{"formula": "Sn3Np", "sg": "P4/mmm", "xc": "HSE06", "density of states within about 0.4 eV of the Fermi energy [states/eV per atom]": 0.419, "largest local spin magnetic moment μ_spin [μB]": 3.784, "expt.": "Sn3Np (AuCu3 type, Pm-3m): ordered moment 0.29 μB (for Np, from Mössbauer effect, not neutrons)"}
{"formula": "BaCa2GaO4F", "sg": "I4/mcm", "xc": "optPBE-vdW", "computed E_g [eV]": 4.33}
{"formula": "Nb4Ti", "sg": "C2/m", "case": "under uniaxial strain of -1.6% in the [100] direction", "xc": "HSE06", "density of states within about 0.2 eV of the Fermi energy [states/eV per atom]": 1.076, "energy relative to the unstrained structure [meV per atom]": 2.456, "uniaxial stress (tension positive) [GPa]": -2.429}
{"formula": "Sn3S2Se2Te2", "sg": "P3m1", "case": "cell parameters taken from Pt3S2Se2Te2", "xc": "r2SCAN+D3(BJ)", "density of states within about 0.2 eV of the Fermi energy [states/eV per atom]": 0.236}
{"formula": "C18H18Cl2N2O2", "sg": "P-1", "case": "(010) biaxial strain, ε = -1%", "xc": "rVV10", "energy relative to the unstrained structure [meV per atom]": 0.122, "mean in-plane stress σ_∥ (positive = tensile) [GPa]": -0.201}
{"formula": "Pb3STe2", "sg": "Immm", "case": "(010) biaxial strain, ε = -1.5%", "xc": "HSE06", "computed minimum direct band gap [eV]": 0.876, "energy relative to the unstrained structure [meV per atom]": 6.208, "mean in-plane stress σ_∥ (positive = tensile) [GPa]": -2.139}
{"formula": "V2Ta2NiCo6", "sg": "P3m1", "case": "(0001) biaxial strain, ε = -3%", "xc": "HSE06", "density of states within about 0.4 eV of the Fermi energy [states/eV per atom]": 0.374}
{"formula": "Mn2AlZn", "sg": "P4/mmm", "xc": "HISS", "density of states within about 0.2 eV of the Fermi energy [states/eV per atom]": 0.238, "spin polarization near E_F [%]": -13.22, "largest local spin magnetic moment μ_spin [μB]": 4.301}
{"formula": "Ni2CuPtFe", "sg": "Pm", "case": "ordered, space group Pm, 43% unlike pairs", "xc": "MACE-MPA-0 (machine-learned potential)", "energy per atom referenced to the Pm-ordered phase with 47% unlike pairs [meV per atom]": -6.386}
{"formula": "LaFBr2", "sg": "P63/mmc", "xc": "rev-vdW-DF2", "computed E_g [eV]": 3.52}
{"formula": "Ni8PtCo2", "sg": "C2/m", "xc": "MACE-MPA-0 (machine-learned potential)", "bulk modulus K [GPa]": 219}
{"formula": "Mn3Y5Sb8", "sg": "R-3m", "xc": "PBEsol", "magnetic moment per atom [μ_B/atom]": 0.69}
{"formula": "Au4GeSb3", "sg": "Pm-3m", "xc": "MN12-SX", "density of states within about 0.2 eV of the Fermi energy [states/eV per atom]": 0.344}
{"formula": "PdIn", "sg": "Pm-3m", "case": "-3% biaxial strain in the (111) plane", "xc": "r2SCAN", "density of states within about 0.2 eV of the Fermi energy [states/eV per atom]": 0.310, "average Fermi velocity [10⁵ m/s]": 11.33, "energy relative to the unstrained structure [meV per atom]": 21.89, "mean in-plane stress σ_∥ (positive = tensile) [GPa]": -6.622}
{"formula": "PdIrScB2", "sg": "I-4m2", "xc": "LDA", "remark": "doubtful: it includes the strain energy of another functional's geometry", "heat of formation [eV/atom]": -0.60}
{"formula": "lead nickel tungstate", "sg": "C2/m", "xc": "WC", "remark": "doubtful: it includes the strain energy of another functional's geometry", "heat of formation [eV/atom]": -1.58}
{"formula": "1T-titanium diselenide", "case": "under uniaxial strain of +0.75% in the [1-100] direction", "xc": "vdW-DF", "average volume per atom [Å3/atom]": 24.6, "expt.": "unstrained TiSe2 (P-3m1): volume 21.60 Å³/atom (diffraction)"}
{"formula": "NaLiSnF6", "sg": "P312", "xc": "OFR2", "computed E_g [eV]": 5.33}
{"formula": "ScHI2", "sg": "R3m", "xc": "RPA@r2SCAN", "remark": "doubtful: it includes the strain energy of another functional's geometry", "heat of formation [eV/atom]": -1.22}
{"formula": "InB3N4", "sg": "Amm2", "case": "(010) biaxial strain, ε = -0.75%", "xc": "PBEsol", "harmonic mean of the directional hole effective masses [m_e]": 0.538, "energy relative to the unstrained structure [meV per atom]": 1.580, "mean in-plane stress σ_∥ (positive = tensile) [GPa]": -3.280}
{"formula": "BiCoY6Sb", "sg": "P-6", "case": "(10-10) biaxial strain, ε = +3%", "xc": "PBEsol", "remark": "doubtful: the average over energy may be far from the value at the Fermi level itself, and can even change the other way", "density of states within about 0.2 eV of the Fermi energy [states/eV per atom]": 1.284}
{"formula": "LiLa2AuO2S2", "sg": "P-4m2", "xc": "HSE12s", "computed minimum direct band gap [eV]": 2.496, "harmonic mean of the directional hole effective masses [m_e]": 0.681}
{"formula": "FeBi2TiO6", "sg": "R3", "xc": "r2SCAN", "elastic stiffness coefficient c11 [GPa]": -122.4, "elastic stiffness coefficient c12 [GPa]": 431.7, "elastic stiffness coefficient c13 [GPa]": 34.86, "elastic stiffness coefficient c33 [GPa]": 109.1, "elastic stiffness coefficient c44 [GPa]": -567.2, "largest local spin magnetic moment μ_spin [μB]": 3.495}
{"formula": "LiNbO3-type zinc metagermanate", "sg": "R3c", "xc": "MN12-SX", "computed minimum direct band gap [eV]": 3.269, "harmonic mean of the directional hole effective masses [m_e]": 2.590}